Computed values

Crystal  Space group  Case  Theory  Remark  Result  expt.
WNiSrBaO$_6$  F$\bar{4}$3m, #216  uniaxial [001] strain of +1.6%, laterally clamped  PET-OMat-S (machine-learned potential)  -  strain energy 2.131 meV/atom; uniaxial stress σ (positive in tension) 3.084 GPa  -
Ag2SO4  Fddd  on the lattice of Na2SO4  PBEsol  doubtful  direction-averaged hole mass m$_h$ (harmonic mean) 2.052 m₀  -
Mg$_3$B$_5$C  Amm2, #38  +2.4% (010) biaxial strain  AM05  -  mean density of states in a window of roughly ±0.2 eV centred on E$_F$ 0.163 states/eV per atom  -
LuYSi$_2$O$_7$  C2, #5  -1.6% (001) biaxial strain  PBE  -  volume 12.9 Å³/atom  -
PdOs$_3$Li$_3$O$_8$  R$\bar{3}$m, #166  -  r2SCAN  -  ρ 8.858 g/cm³; mean nearest-neighbour distance 2.091 Å; a 6.091 Å; unit cell dimension c 14.46 Å; mean bond length between the Os site and its 6 nearest neighbours 2.083 Å  -
TaTiGe$_2$  Pmm2, #25  +1.2% (001) biaxial strain  PBEsol  -  longest Ta–neighbour distance in the first coordination sphere 2.994 Å; strain perpendicular to the (001) plane -1.415 %  -
MgZnO2  Pm  -1.5% biaxial strain in the (001) plane  PBE  -  volume 12.1 Å³/atom  -
ZrHfBa$_2$Te$_6$  P$\bar{3}$m1, #164  -  RPBE  -  mean density of states in a window of roughly ±0.2 eV centred on E$_F$ 0.355 states/eV per atom  -
GeSi$_5$C$_2$  Pmm2, #25  +0.5% (001) biaxial strain  PBE  -  calculated band gap 0.00 eV  -
Pb$_3$S$_2$Se  P$\bar{3}$m1, #164  -  PBEsol  -  lowest optical-branch frequency at the BZ center (negative for an imaginary mode) 45.58 cm^-1  -
Zn6O4SeS  P-3m1  -  PBEsol  -  mean density of states in a window of roughly ±0.4 eV centred on E$_F$ 0.098 states/eV per atom  -
SnGeN$_2$  Ima2, #46  +1% (001) biaxial strain  SevenNet-l3i5 (machine-learned potential)  -  strain energy 1.673 meV/atom; average in-plane stress (tensile positive) 1.794 GPa  -
ZrSiSe4  P-4m2  at 1 GPa  PET-OMat-S (machine-learned potential)  -  volume 23.1 Å³/atom  -
B1 lead selenide  -  +0.8% (110) biaxial strain  LDA  -  volume 27.3 Å³/atom  unstrained PbSe (Fm-3m): volume 28.67 Å³/atom (298 K, diffraction)
Al$_8$C$_4$S$_3$O  R3m, #160  ε$_{biax}$ = +1.5% in the (0001) plane, all other strains zero  HSE06@PBE  -  calculated band gap 1.29 eV  -
Pt$_2$NiRu  P4/mmm, #123  -  PBEsol  -  ρ 16.88 g/cm³; mean nearest-neighbour distance 2.669 Å; a 3.774 Å; unit cell dimension c 3.797 Å; mean bond length between the Pt site and its 12 nearest neighbours 2.674 Å  -
chalcopyrite silver gallium telluride  -  -  r2SCAN  -  lowest optical-branch frequency at the BZ center (negative for an imaginary mode) 30.32 cm^-1  -
TlCaF3  Pm-3m  -  LDA  -  K$_0$ 69 GPa  -
Hf3ZrS8  P2/m  -  PBE+D3(BJ)  -  volume 21.6 Å³/atom  -
Ge7Sn  Cm  -  PET-MAD-S 1.6 (machine-learned potential)  -  volume 24.6 Å³/atom  -
AlGa$_6$N$_3$As$_4$  R3m, #160  -1% (0001) biaxial strain  PBEsol  -  a 3.621 Å; unit cell dimension c 63.95 Å; ρ 5.399 g/cm³; mean nearest-neighbour distance 2.153 Å; minimum distance from N to its nearest neighbors 1.926 Å; longest N–neighbour distance in the first coordination sphere 2.161 Å  -
MgCr2S4  Fd-3m  -  PBEsol  without LO-TO splitting  highest optical phonon frequency at Γ 381 cm^-1  -
Al3PSb2  P3m1  -  PBEsol  doubtful: the gap is so narrow that the bands may be crossed or inverted  calculated lowest direct band-gap energy E$_{dir}$ 0.047 eV  -
boron nitride  P6$_3$/mmc, #194  -1% (0001) biaxial strain  PBE0@PBE  -  calculated lowest direct band-gap energy E$_{dir}$ 5.720 eV  BN (hexagonal (layered), P63/mmc): smallest direct gap 6.42 eV (film, 300 K, photocurrent excitation spectroscopy)